Simulation summary

When Cs2Sn2Br3I3 (Pmmm) is calculated with DFT-LDA, the mean atomic volume is 41 Å³ per atom.
When HfSiO4 (No. 65) is calculated with GW (G0W0 from LDA), the computed band gap is 4.0 eV. In the lab, HfSiO4 (amorphous) shows a band gap of 6.0 eV.
We ran WC on ordered Mg0.75Zn0.25O (No. 123) and found that its computed band gap is 2.4 eV.
When Ru2PtAgAl (No. 107) (+4.5% uniaxial strain along [110]) is calculated with GGA-PBEsol, the mean transverse strain ε_trans is -1.501 %.
When L10 NiPt is calculated with LAK, the net spin moment is 0.7 μB per atom. Experiment gives NiPt (disordered, Fm-3m) a saturation moment per atom of 0.25 μB (disordered, vibrating sample magnetometer).
When CuIn4 (No. 12) (at 1.5 GPa) is calculated with GGA-PBE, the mean atomic volume is 23 Å³ per atom.
We ran MACE-MPA-0 (machine-learned potential) on CdZn4SeTe4 (No. 166) and found that its lowest zone-center optical phonon frequency (negative if imaginary) is -44.92 cm^-1.
When BaS (No. 225) (on the lattice of PbS) is calculated with GGA-PBEsol, the modulus of rigidity (Hill average) is 32.55 GPa, the modulus of elasticity (Hill average) is 88.60 GPa, the elastic stiffness constant C11 is 256.0 GPa, the elastic stiffness constant C12 is 31.48 GPa and the elastic stiffness constant C44 is 9.26 GPa.
We ran MS2 on W2MoO9 (No. 65) and found that its reciprocal of the direction-averaged inverse hole effective mass is 1.850 m₀.
We ran GGA-PBEsol on Y2ScInN4 (P2/m) and found that its effective mass of electrons is 0.26 m₀.
When MoTaNbC3 (P3m1) is calculated with r2SCAN meta-GGA, the density ρ is 10.28 g/cc, the nearest-neighbor distance averaged over all atoms is 2.212 angstrom, the lattice parameter a is 3.139 angstrom, the unit-cell parameter c is 7.684 angstrom and the average distance from the Mo site to its 6 nearest neighbors is 2.205 angstrom.
When simple hexagonal Sn is calculated with GGA-PBEsol, the computed band gap is 0.0 eV. When Sn (α) is measured, the band gap is 0.0 eV (0 K, direct).
When PbSrTi2O6 (No. 123) (on the lattice of PbCaTi2O6) is calculated with mBJ, the computed band gap is 2.2 eV. Experimentally, Pb0.5Sr0.5TiO3 (alloy) has an optical gap of 3.55 eV (film).
When In2Ga2P3As (No. 8) is calculated with GGA-PBE, the mean atomic volume is 24 Å³ per atom.
When WVO4 (No. 14) (no spin) is calculated with r2SCAN meta-GGA (remark: doubtful: it includes the strain energy of another functional's geometry), the energy relative to the ferromagnetically initialized configuration is 598.4 meV per V atom.
We ran LDA (VWN) on Hg4SeTe3 (P3m1) and found that its computed band gap is 0.0 eV.
When Ge2Bi2Te5 (No. 8) (-0.8% biaxial strain in the (001) plane) is calculated with GGA-PBE, the lattice parameter a is 13.72 angstrom, the cell parameter along the b axis is 6.147 angstrom, the unit-cell parameter c is 9.724 angstrom, the density ρ is 6.689 g/cc, the nearest-neighbor distance averaged over all atoms is 2.877 angstrom and the shortest Ge–neighbor distance in the first coordination shell is 2.747 angstrom. In experiments on unstrained Ge2Bi2Te5 (trigonal, P-3m1), the density is 7.17 g/cm³ (293 K, from X-ray cell).
When Al2InGaO6 (R3) is calculated with GGA-PBEsol, the lowest zone-center optical phonon frequency (negative if imaginary) is 164.8 cm^-1, the average high-frequency dielectric constant is 3.952, the n_avg (long-wavelength limit, mean over directions) is 1.988 and the Δn (n_e − n_o) is -0.045.
We ran GLLB-SC on a nanosheet of ScGeBiSe4 and found that its computed band gap is 1.8 eV.
When Li2Ag2SeTe (No. 99) is calculated with PBE+D3, the lowest zone-center optical phonon frequency (negative if imaginary) is 53.21 cm^-1.
When Si2CGe (P3m1) is calculated with GGA-PBEsol, the mean atomic volume is 16 Å³ per atom.
When CaC6 (No. 221) is calculated with MACE-MPA-0 (machine-learned potential), the mean atomic volume is 7 Å³ per atom.
When AuCuSn2 (P-3m1) is calculated with WC, the density of electronic states g(E) within roughly 0.4 eV on either side of the Fermi level is 0.328 states/eV per atom.
We ran GGA-PBEsol on CoPdSi2 (No. 99) and found that its density ρ is 7.370 g/cc, its nearest-neighbor distance averaged over all atoms is 2.339 angstrom, its lattice parameter a is 3.164 angstrom, its unit-cell parameter c is 4.986 angstrom and its average distance from the Pd site to its 6 nearest neighbors is 2.466 angstrom.
When Ca3TiCAs2 (No. 187) is calculated with GGA-PBEsol (remark: not the ground state), the density of electronic states g(E) within roughly 0.2 eV on either side of the Fermi level is 0.577 states/eV per atom, the spin polarization near E_F is 13.71 % and the maximum local spin moment is 0.909 μ_B.
When orthorhombic RuB2 is calculated with optB88-vdW, the mean atomic volume is 9 Å³ per atom. In the lab, RuB2 (Pmmn) shows a volume of 8.97 Å³/atom (diffraction).
We ran GGA-PBEsol on Zr4CAs4 (No. 139) (at 0.5 GPa) and found that its lattice parameter a is 4.633 angstrom, its unit-cell parameter c is 21.49 angstrom, its density ρ is 4.872 g/cc, its nearest-neighbor distance averaged over all atoms is 2.500 angstrom, its shortest As–neighbor distance in the first coordination shell is 2.585 angstrom and its longest As bond length in the first coordination shell is 2.827 angstrom.
We ran GGA-PBE on C15 LuCo2 and found that its density ρ is 10.97 g/cc, its nearest-neighbor distance averaged over all atoms is 2.646 angstrom, its lattice parameter a is 7.078 angstrom and its average distance from the Lu site to its 16 nearest neighbors is 2.967 angstrom. Experimentally, it has a = 7.123 Å (C15 Cu2Mg type).
When Cd4SiS6 (No. 9) is calculated with GGA-PBE, the formation energy per atom is -0.7 eV atom⁻¹.
We ran mBJ on HfSi3C4 (No. 156) (at 6 GPa) and found that its effective mass of electrons is 0.53 m₀.
When SbAlO3 (No. 99) is calculated with vdW-DF-cx (remark: doubtful: it includes the strain energy of another functional's geometry), the formation energy per atom is -2.2 eV atom⁻¹.
When TiMo2Co2Si3 (No. 63) (at 2 GPa) is calculated with r²SCAN+rVV10, the mean atomic volume is 13 Å³ per atom.